Computed values

We ran r²SCAN on TaZn7 (space group Fm-3m) (+1.5% uniaxial strain along [111]) (remark: doubtful) and found that its E(ε) − E(0) is 1.495 meV atom⁻¹.
We ran r²SCAN on Ca2ScNbO6 (space group Fm-3m) and found that its ΔHf is -3.33 eV atom⁻¹.
When Ag8Al (space group I4/mmm) is calculated with r²SCAN (remark: doubtful), the density of states within about 0.2 eV of the Fermi energy is 0.294 states/eV per atom.
We ran rVV10 on C6H10Br2HgN2S4 (space group P-1) (at 1.5 GPa) and found that its average electron effective mass is 1.66 m0.
When A15 Zr3Au ((111) plane strained biaxially by +3%) is calculated with HSE, the theoretical energy gap is 0.00 eV. Measurements on unstrained Zr3Au (Pm-3n) find a band gap of 0 eV (a metal, no gap).
We ran r²SCAN+SOC on La4Zn2In (space group R-3m) and found that its density of states within about 0.2 eV of the Fermi energy is 1.024 states/eV per atom.
We ran r²SCAN on Fe6AlGaB (space group P-6) (ferromagnetic) and found that its density of states within about 0.2 eV of the Fermi energy is 0.562 states/eV per atom, its spin polarization near the Fermi level is -65.30 % and its largest on-site spin moment is 2.689 Bohr magnetons.
We ran GGA-PBEsol on Hf5Sc2N3 (space group R-3m) and found that its mean atomic volume is 15.9 Å^3/atom.
When SrCuSeF (space group P4/nmm) is calculated with r²SCAN+D3(BJ), the theoretical minimum direct band gap is 1.860 eV. As measured, SrCuSeF (P4/nmm) has a band gap of 2.8 eV (film, UV-vis-NIR optical transmission).
We ran SevenNet-l3i5+D3(BJ) (machine-learned potential) on CdSbO2F (space group P21/m) (uniaxial [010] strain of +1%) and found that its mean atomic volume is 15.6 Å^3/atom.
When NbRu5NiAl5 (space group I-4m2) is calculated with HSE, the mean atomic volume is 13.4 Å^3/atom.
When Pb2LaBiO6 (space group C2/m) (on the lattice of Ba2LaBiO6) is calculated with r²SCANh, the theoretical minimum direct band gap is 2.528 eV.
We ran GGA-PBEsol on RuPt6Ni (space group P4/mmm) (keeping the RuIr6Ni lattice) and found that its bulk modulus K is 371 GPa.
When SrPbCl6 (space group R-3) is calculated with GGA-PBEsol, the ΔHf is -1.32 eV atom⁻¹.
When double perovskite Ba2MnWO6 is calculated with MACE-MPA-0 (machine-learned potential) (remark: not the ground state), the polycrystalline P-wave velocity is 5.374 km/s, the S-wave velocity of the polycrystalline material is 2.805 km/s and the ΘD (elastic) is 382.0 K.
When BaScCuSe3 (space group Cmcm) (uniaxial [100] strain of +1.5%) is calculated with GGA-PBEsol, the theoretical energy gap is 0.57 eV.
When chalcopyrite CdSiAs2 (space group I-42d) (-2.25% biaxial strain in the (100) plane) is calculated with PET-OMat-S (machine-learned potential), the E(ε) − E(0) is 6.817 meV atom⁻¹ and the half-trace of the in-plane stress tensor (compression negative) is -2.023 GPa.
We ran EAM (force field) on Fe2Pt7 (space group P-31m) and found that its bulk modulus K is 268 GPa.
When ZnPo (space group P63mc) (+3% biaxial strain in the (0001) plane) is calculated with r²SCAN, the E(ε) − E(0) is 14.63 meV atom⁻¹ and the half-trace of the in-plane stress tensor (compression negative) is 2.317 GPa.
We ran r²SCAN on Hg3ZnSe4 (space group Amm2) ((100) plane strained biaxially by +0.5%) and found that its longest Hg–neighbour distance in the first coordination sphere is 2.694 angstrom and its relative change in the (100) interplanar spacing is -0.498 %.
When La4Y3AlO12 (space group P-1) ((100) plane strained biaxially by +1.2%) is calculated with r²SCAN, the mean atomic volume is 14.4 Å^3/atom.
We ran MS2 on PtAuAs2 (space group P-3m1) and found that its mean atomic volume is 18.7 Å^3/atom.
When wurtzite CdTe (space group P63mc) is calculated with B3LYP, the theoretical energy gap is 1.67 eV. When CdTe (P63mc) is measured, the band gap is 1.47 eV (film, UV-Vis absorption).
We ran r²SCAN on Ca4Mg2As2BiSb (space group Cm) and found that its theoretical minimum direct band gap is 1.364 eV.
When SiH4 (space group I-43m) ((111) plane strained biaxially by -0.8%) is calculated with r²SCAN+rVV10, the E(ε) − E(0) is 0.245 meV atom⁻¹ and the half-trace of the in-plane stress tensor (compression negative) is -0.117 GPa.
We ran MACE-MPA-0 (machine-learned potential) on Hf5In11 (space group P4mm) and found that its ΔHf is -0.08 eV atom⁻¹.
We ran GGA-PBEsol on CaHfN2 (space group Imma) (P-1 ordering) and found that its density of states within about 0.4 eV of the Fermi energy is 0.115 states/eV per atom and its relative energy E_rel (reference: R-3m ordering) is 154.0 meV atom⁻¹.
We ran PET-OMAD-S+D3(BJ) (machine-learned potential) on CFN (space group I4mm) (at 4 GPa) and found that its lowest optical phonon frequency at Γ (imaginary shown as negative) is 195.5 1/cm.
We ran HSE on MgV2P2O10 (space group C2/m) and found that its theoretical energy gap is 3.66 eV.
When Mg2Hg2STe3 (space group P3m1) is calculated with MACE-MPA-0+D3(BJ) (machine-learned potential), the ΔHf is -0.49 eV atom⁻¹.
We ran G0W0+BSE on PF3 (space group Ama2) (at 8 GPa) and found that its binding energy Eb of the lowest-energy direct exciton is 1.919 eV, its energy of the first bright exciton is 7.803 eV and its RI at 589 nm (incl. excitons) is 1.555.
We ran HSE on Sc2NiIn8 (space group P4/mmm) and found that its theoretical energy gap is 0.00 eV.